First-principles data

Ca3N2 (P-3m1), +2.4% biaxial strain in the (10-10) plane, other dimensions held by GW (G0W0 from r²SCAN) → calculated smallest direct gap 2.591 eV; vs measured: unstrained Ca3N2 (α, anti-bixbyite, Ia-3): band gap 1.55 eV
Y2N (#166) by r2SCAN (remark: without LO-TO splitting) → top optical phonon 379 cm-1
Au3Co2NiO6 (#12) by r2SCAN (remark: not the ground state) → density 10.76 g/cm³, mean distance to the nearest neighbour 1.955 Å, lattice constant a 5.057 Å, lattice constant b 8.747 Å, lattice constant c 6.255 Å, β of the conventional cell 105.6 °
ZrTeSeCl2 (Cm) by rVV10 → volume 27.2 Å³/atom
TiV2O4 (#74) by PBEsol → calculated band gap 0.00 eV
Sr2Ir (#225) by rev-vdW-DF2 → energy of formation -0.11 eV/atom
wolframite-type MgWO4, +0.8% biaxial strain in the (001) plane by HSE06 → calculated band gap 4.84 eV; vs measured: MgWO4 (P2/c): optical gap 4.17 eV (at an unstated temperature, by ultraviolet–visible spectroscopy, on a sample made by solid-state reaction)
Li3AgBr4 (#121) by PBEsol → energy of formation -1.34 eV/atom